First-principles data

| Compound | Space group | Case | Theory | Remark | Result | measured |
|---|---|---|---|---|---|---|
| InPt4La2Si3 | P-4m2 | neutral In antisite on the Pt site (site 2 of 3), 30-atom host supercell, chemical potentials taken from the elemental phases | MACE-MPA-0 (machine-learned potential) | - | formation enthalpy 1.8 eV | - |
| In5N2PAs2 | R3m | (11-20) surface, 7.9 Å film | LDA | doubtful: it includes the strain energy of another functional's geometry | surface formation energy 0.5 J m⁻² | - |
| WTi2VC4 | R3m | (11-20) surface, 6.0 Å film | HSE06 | - | electron work function 4.0 eV | - |
| ordered Mg2In2.5Ga0.5 | P-1 | (100) surface, film thickness 10.2 Å | r2SCAN+D3(BJ)-ATM | - | electron work function 3.8 eV | - |
| Zr3As2 | - | film, in (001) orientation,, around 10 Å in thickness | WC | - | density of states N(E) averaged over approximately E_F ± 0.2 eV 0.812 states/eV per atom | - |
| PdGdSb | P63mc | (10-10) surface, film thickness 7.9 Å | HSE06 | doubtful: it includes the strain energy of another functional's geometry | surface formation energy 1.2 J m⁻² | - |
| Zr2S3 | C2/m | neutral Zr vacancy defect (site 3 of 3), in the sulfur-rich limit, using a cell of 30 atoms | HSE06 | doubtful: it includes the strain energy of another functional's geometry | formation enthalpy -1.8 eV | - |
| CdAs2 (cadmium diarsenide) | Pna21 | (100) surface, film thickness 10.3 Å | mBEEF | - | calculated min. direct gap 1.530 eV | - |
| NbTeI3 | P2/c | sheet, 2 layers | rev-vdW-DF2 | - | IP 5.2 eV | - |
| PtTiZr2Si4 | Pm | neutral Zr antisite on the Ti site, 32-atom host supercell, chemical potentials taken from the elemental phases | PBEsol | - | formation enthalpy 0.1 eV | - |
| AuBaO2 | C2/m | (110) surface, film thickness 14.7 Å | PBEsol+D3(BJ) | - | electron work function 5.0 eV | - |
| TiCaBaSe4 | P21/m | - | r2SCAN | - | formation enthalpy -1.9 eV atom⁻¹ | - |
| Bi2AuAs | - | film, in (11-20) orientation,, thickness t ≈ 10 Å (ordered-cell indices) | HSE06 | - | electron work function 4.4 eV | - |
| L10 CdPd | - | - | PBEsol | - | density of states N(E) averaged over approximately E_F ± 0.2 eV 0.243 states/eV per atom; average Fermi velocity 11.14 10⁵ m/s | - |
| L12 Pb3U | - | neutral U vacancy defect, 32-atom simulation cell | TM | not the ground state | density of states N(E) averaged over approximately E_F ± 0.4 eV 1.698 states/eV per atom; spin polarisation near the Fermi level 62.07 %; cell spin magnetic moment 18.74 Bohr magnetons; highest spin moment of any atom 2.530 Bohr magnetons | - |
| SnV2TaS8 | P2/m | - | r2SCAN+D3(BJ) | - | calculated bandgap energy 0.0 eV | - |
| ordered Cs0.4Na0.4Li0.2Br | C2/m | - | HSE06 | - | average distance between Li and its 4 nearest neighbours 2.956 angstrom; average distance between Na and its 4 nearest neighbours 2.891 angstrom | - |
| InNiSc2 | P4/mmm | - | PBEsol+DMFT | - | maximum long-time d-shell magnetic moment in the paramagnetic phase 0.046 Bohr magnetons; highest instantaneous on-site magnetic moment of the d electrons 1.016 Bohr magnetons; effective mass enhancement 1.089 | - |
| wurtzite InSb | P63mc | - | r2SCAN | - | lattice parameter a 4.623 angstrom; lattice parameter c 7.609 angstrom | InSb (P63mc): a = 4.571, c = 7.522 Å (nanostructure, X-ray diffraction) |
| Y4N3 | R-3m | (11-20) surface, film thickness 8.6 Å | r2SCAN | - | density of states N(E) averaged over approximately E_F ± 0.2 eV 0.676 states/eV per atom | - |
| D022 Pd3V | I4/mmm | substitutional Ag on the Pd site (site 1 of 2), 1 of 24 replaced | HSE06 | doubtful | cell spin magnetic moment 9.146 Bohr magnetons | - |
| Au3ScO6 | P-1 | - | HSE06 | doubtful | formation enthalpy -0.9 eV atom⁻¹ | - |
| La4Ba3O9 | R3 | substitutional Sc on the La site (site 4 of 4), 1 of 8 replaced | HSE06 | - | substitution energy E_sub -1.0 eV | - |
| AgRbH2Br4 | I222 | (010) surface, film thickness 4.0 Å | HSE06 | - | surface formation energy 0.1 J m⁻² | - |